* Co<sub>5</sub>Ge<sub>2</sub>Si<sub>3</sub> (C2/m): DFT-PBE calculated electronic band gap 0.00 eV
* cubic ScNbIr₆B (F4̄3m): DFT-PBEsol DOS within ~0.2 eV of E<sub>F</sub> 0.400 states/eV per atom
* MnCoS<sub>2</sub> (R-3m), uniaxial strain ∥ [0001]: -1%: DFT-PBEsol unit-cell edge length a 3.431 Å, c lattice constant 15.82 Å, calculated density 5.499 g/cm3, ⟨d<sub>NN</sub>⟩ 2.346 Å, min. S–1NN distance 2.309 Å, longest S–X distance (X = first-shell neighbor) 2.454 Å
* TiTa<sub>3</sub>NbC<sub>5</sub> (Imm2), uniaxial strain ∥ [001]: -0.75%: WC DOS within ~0.2 eV of E<sub>F</sub> 0.308 states/eV per atom
* IrAgCu<sub>4</sub> (Pm): DFT-PBEsol DOS within ~0.2 eV of E<sub>F</sub> 0.551 states/eV per atom
* PbGeCl2I2 (R-3m): rev-vdW-DF2 harmonic mean of the directional hole effective masses 1.533 m₀
* Mg<sub>3</sub>Zn<sub>2</sub>S<sub>5</sub> (I4/mmm): DFT-PBEsol calculated minimum vertical band gap 1.297 eV
* hcp Fe (P6<sub>3</sub>/mmc): DFT-PBE atomic volume 10.2 Å^3/atom; vs measured: Fe (Im-3m): volume = 11.84 Å³/atom (diffraction)
* ZrTiCl<sub>8</sub> (P2): DFT (LDA) (remark: doubtful) harmonic mean of the directional hole effective masses 1.325 m₀
* Mg<sub>4</sub>TiSiO<sub>8</sub> (F-43m): DFT (r2SCAN) formation enthalpy -3.08 eV per atom
* Al<sub>2</sub>AsSb (P-4m2): PET-OMAD-S+D3(BJ) (machine-learned potential) G<sub>H</sub> 32.30 GPa, polycrystalline Young's modulus (Hill) 82.60 GPa, C<sub>11</sub> 110.6 GPa, C<sub>12</sub> 26.41 GPa, C<sub>13</sub> 48.57 GPa, C<sub>33</sub> 91.49 GPa
* PtLi (Pm-3m): optB86b-vdW DOS within ~0.2 eV of E<sub>F</sub> 0.350 states/eV per atom, average v<sub>F</sub> 10.01 10⁵ m/s
* La<sub>2</sub>Sc<sub>2</sub>Si<sub>3</sub> (P-6m2), under 1.5 GPa pressure: DFT-PBE DOS within ~0.2 eV of E<sub>F</sub> 1.212 states/eV per atom
* Sn<sub>3</sub>GeSi<sub>2</sub>N<sub>8</sub> (Pm), (100)-plane biaxial strain: +1.5%, cell clamped out of plane: DFT-PBE (remark: doubtful) harmonic mean of the directional hole effective masses 2.110 m₀
* GaBN2 (P3m1): GW (G0W0@PBE) calculated electronic band gap 4.78 eV
* TiRuO<sub>3</sub> (R-3): DFT (r2SCAN) (remark: doubtful) harmonic mean of the directional hole effective masses 2.770 m₀